According to r2SCAN, antifluorite Na$_{2}$O has a lattice constant a of 5.490 Å, a density ρ of 2.487 g/cm3, a nearest-neighbor distance averaged over all atoms of 2.377 Å and an average distance between O and its 8 nearest neighbours of 2.377 Å. When it is measured, a = 5.561 Å (antifluorite) and the density is 2.39 g/cm³ (298 K).
At the PET-OMat-S (machine-learned potential) level, Sr2Ru4Si2AsP (Amm2) shows an isotropic aggregate V$_{S}$ of 3.087 km/s and a Debye temperature (elastic) of 381.8 K.
According to r2SCAN, IrRh2Pt (I-4m2) has a mean density of states in a window of roughly ±0.2 eV centred on E$_{F}$ of 1.255 states/eV per atom and a mean Fermi velocity ⟨v$_{F}$⟩ of 4.326 10⁵ m/s.
At the MS0 level, Sc2SnTe (R3m) shows a V/N of 26.0 A^3/atom.
At the MN12-L level, ScZrRuFe (F-43m, #216) (-2.25% biaxial strain in the (001) plane, other dimensions held) shows a computed bandgap of 0.00 eV.
According to PET-MAD-S 1.6 (machine-learned potential), BaPdAlGa (R3m, #160) has a c$_{44}$ of 17.07 GPa, a ν$_{VRH}$ of 0.315, a polycrystalline longitudinal sound velocity of 4.064 km/s, an isotropic aggregate V$_{S}$ of 2.114 km/s and a Debye temperature (elastic) of 240.3 K.
At the PET-OMat-S (machine-learned potential) level, LaIr$_{3}$Pt$_{2}$ (P6/mmm, #191) shows a compression modulus of 199 GPa.
At the r2SCAN level, Ca3SiO (Imma) (+2% biaxial strain in the (001) plane, other dimensions held) (remark: without LO-TO splitting) shows a highest-frequency Γ mode without LO–TO splitting of 375 cm^-1.
At the rVV10 level, ZrTiS$_{6}$ (Pm, #6) (+5.4% shear strain between [010] and [001]) (remark: without LO-TO splitting) shows a highest-frequency Γ mode without LO–TO splitting of 533 cm^-1.
According to PET-MAD-S 1.6 (machine-learned potential), Sr$_{2}$Ca$_{4}$TeSe$_{2}$S$_{3}$ (C2, #5) has an isotropic aggregate V$_{S}$ of 3.005 km/s and a Debye temperature (elastic) of 329.7 K.
According to PBEsol, Ga7AlN5As3 (P3m1) (-3% biaxial strain in the (0001) plane) has a lowest Γ-point phonon frequency excluding acoustic modes (imaginary reported as negative) of 25.07 cm^-1.
According to rev-vdW-DF2, CoNi$_{2}$AgAl$_{4}$ (P4/mmm, #123) has a V/N of 12.9 A^3/atom.
At the HSE06 level, CaSnO$_{3}$ (C2/m, #12) shows a computed lowest direct bandgap of 4.008 eV.
According to HSE06, ZnSbO$_{2}$I (P2$_{1}$/m, #11) (remark: doubtful: it relaxed to a cell whose proportions differ from the given one's by over 8%) has a computed bandgap of 2.81 eV.
According to PBEsol, ZrTiSi$_{2}$ (Amm2, #38) has a compression modulus of 151 GPa.
According to PBEsol, YPtAu2 (P4/mmm) has a ΔE$_{f}$ of -0.67 eV/atom.
According to r2SCAN, Ca2GeSe3 (P-3m1) has an electron effective mass of 0.27 m_e.
At the OFR2 level, MoCuPt (I4mm, #107) shows a mean density of states in a window of roughly ±0.2 eV centred on E$_{F}$ of 0.497 states/eV per atom and a mean Fermi velocity ⟨v$_{F}$⟩ of 4.976 10⁵ m/s.
According to LDA, InGa$_{2}$AlAs$_{4}$ (Amm2, #38) (-2% uniaxial strain along [100]) has a strain energy E$_{s}$ of 3.220 meV atom⁻¹ and an applied uniaxial stress (σ > 0 for tension) of -2.175 GPa.
At the WC level, MgPt$_{3}$ (Fmmm, #69) shows a mean density of states in a window of roughly ±0.4 eV centred on E$_{F}$ of 0.978 states/eV per atom.
According to GFN1-xTB (tight binding), B$_{3}$N$_{2}$As (C222, #21) (remark: without LO-TO splitting) has a highest-frequency Γ mode without LO–TO splitting of 1031 cm^-1.
At the PBEsol level, LaCoP (I4$_{1}$md, #109) shows a mean density of states in a window of roughly ±0.2 eV centred on E$_{F}$ of 0.995 states/eV per atom, a G$_{VRH}$ of 48.63 GPa, an E$_{VRH}$ of 129.0 GPa, a c$_{11}$ of 177.9 GPa, a c$_{12}$ of 95.92 GPa and a c$_{13}$ of 92.46 GPa.
According to PBEsol+D3(BJ), Cs₄HFBr₂ (P2/m, monoclinic) (remark: doubtful: it includes the strain energy of another functional's geometry) has a ΔE$_{f}$ of -1.75 eV/atom.
According to r2SCAN50, MgHgZn2Se4 (P-4m2) (-3% biaxial strain in the (001) plane) (remark: doubtful: differences from other cells or methods may come from unequal k-meshes, smearings or other settings) has a computed bandgap of 4.03 eV.
At the LDA level, CrIr$_{3}$ (Pm-3m, #221) shows a magnetization M of 0.26 μ_B/atom.
According to PBEsol+D3(BJ), Ba$_{2}$CdAl$_{2}$O$_{6}$ (C2/m, #12) has a computed lowest direct bandgap of 2.056 eV.
According to HSE06, NdScSi (I4/mmm, #139) has a mean density of states in a window of roughly ±0.2 eV centred on E$_{F}$ of 0.821 states/eV per atom, a spin polarization near E$_{F}$ of 84.92 % and a highest spin magnetic moment among all atomic sites of 3.488 μ_B.
According to LDA, 2H-WSe$_{2}$ (remark: without LO-TO splitting) has a highest-frequency Γ mode without LO–TO splitting of 309 cm^-1. As measured, it has a highest zone-centre phonon of 310 cm⁻¹ (resonant Raman scattering).
At the LDA level, GaGeTe (C2/m, #12) shows a computed bandgap of 0.00 eV.
According to HSE06, Zr$_{2}$Nb$_{4}$C$_{3}$ (P-3m1, #164) (on the lattice of Ti2Nb4C3) has a computed bandgap of 0.00 eV.
At the PET-OMAD-S (machine-learned potential) level, Au$_{2}$AgZn (Pm, #6) shows a V/N of 16.1 A^3/atom.
According to r2SCAN+D3(BJ), Cu$_{2}$InGaO$_{4}$ (P-6m2, #187) (remark: doubtful) has a hole eff. mass (directional harmonic avg.) of 3.185 m_e.